Computed values

Q: What does GGA-PBE give for Mg2TiSiO6 [R3]?
A: The m<sub>h</sub>* (harmonic average over directions) is 1.665 m_0, the Voigt–Reuss–Hill shear modulus is 96.50 GPa, the Hill Young's modulus E<sub>H</sub> is 244.6 GPa, the c<sub>11</sub> is 355.8 GPa and the c<sub>12</sub> is 143.0 GPa.

Task: estimate the GGA-PBEsol result for hexagonal Cr1 Sb1 [P6<sub>3</sub>/mmc, no. 194] (keeping the TiSb lattice).
Answer: calculated E<sub>g</sub> 0.00 eV
When unstrained Cr1 Sb1 (P63/mmc) is measured, the band gap is 0 eV (a metal, no gap).

Q: What does PET-MAD-S 1.6 (machine-learned potential) give for orthorhombic Nb1 Pt1 Si2 [Pmmm, no. 47]?
A: The average volume per atom is 14.5 Å³ per atom.

Task: estimate the GGA-PBEsol result for Ga2ScAlO6 [P1] (+0.5% biaxial strain in the (100) plane) (remark: doubtful).
Answer: m<sub>h</sub>* (harmonic average over directions) 3.355 m_0

Q: What does rVV10 give for monoclinic Mo3 O12 W1 [Pm, no. 6] (+1.5% biaxial strain parallel to (001), zero out-of-plane strain)?
A: The mean nearest-neighbour distance is 1.788 angstrom, the shortest W–neighbor distance in the first coordination shell is 1.711 angstrom and the longest W bond length in the first coordination shell is 2.178 angstrom.

Q: What does SevenNet-0 (machine-learned potential) give for tetragonal F4 K1 Tl1 [I4/mcm, no. 140] (remark: without LO-TO splitting)?
A: The highest Γ-point phonon frequency is 409 cm^-1.

Q: What does GGA-PBE give for YSc4AlN6 [C2]?
A: The crystal density is 4.520 g/cm3, the mean nearest-neighbour distance is 2.209 angstrom, the lattice parameter along the a axis is 5.550 angstrom, the cell length b is 9.613 angstrom, the unit cell dimension c is 5.546 angstrom and the β (conventional cell) is 109.5 deg.

Task: estimate the GGA-PBE result for delafossite PtCoO<sub>2</sub>.
Answer: calculated E<sub>g</sub> 0.00 eV
Measurements on it find a band gap of 0 eV (delafossite 3R, metallic, no gap).

Q: What does AM05 give for trigonal Ag1 Al1 S2 [P3m1, no. 156] ([1-100] axis strained by +2%, remaining dimensions unchanged) (remark: doubtful)?
A: The m<sub>h</sub>* (harmonic average over directions) is 0.806 m_0.

Q: What does PET-MAD-S 1.6 (machine-learned potential) give for monoclinic Nb1 Re2 Ta1 [P2/m, no. 10]?
A: The formation energy from the elements is -0.20 eV/atom.

Q: What does PET-OMat-S (machine-learned potential) give for Rb2SnF6 [P-3] (+1.8% shear strain between [0001] and [1-100])?
A: The E<sub>strain</sub> is 0.134 meV atom⁻¹ and the shear stress component is 0.138 GPa.

Task: estimate the GGA-PBEsol result for Cd3S2Se [I-4m2].
Answer: average volume per atom 25.9 Å³ per atom

Task: estimate the HSE06@PBE result for Al3As2Sb [I-4m2] (+0.75% uniaxial strain along [001]).
Answer: calculated E<sub>g</sub> 1.79 eV

Task: estimate the GGA-PBE result for monoclinic Al2 Cu1 Ni1 [P2/m, no. 10].
Answer: average volume per atom 13.1 Å³ per atom

Q: What does PBE+D4 give for orthorhombic B1 Li1 Se1 Te1 [Pmm2, no. 25] (remark: doubtful: it includes the strain energy of another functional's geometry)?
A: The formation energy from the elements is -0.20 eV/atom.

Q: What does GGA-PBEsol give for monoclinic Hg1 In2 Mg2 Pb1 [Pm, no. 6]?
A: The formation energy from the elements is -0.09 eV/atom.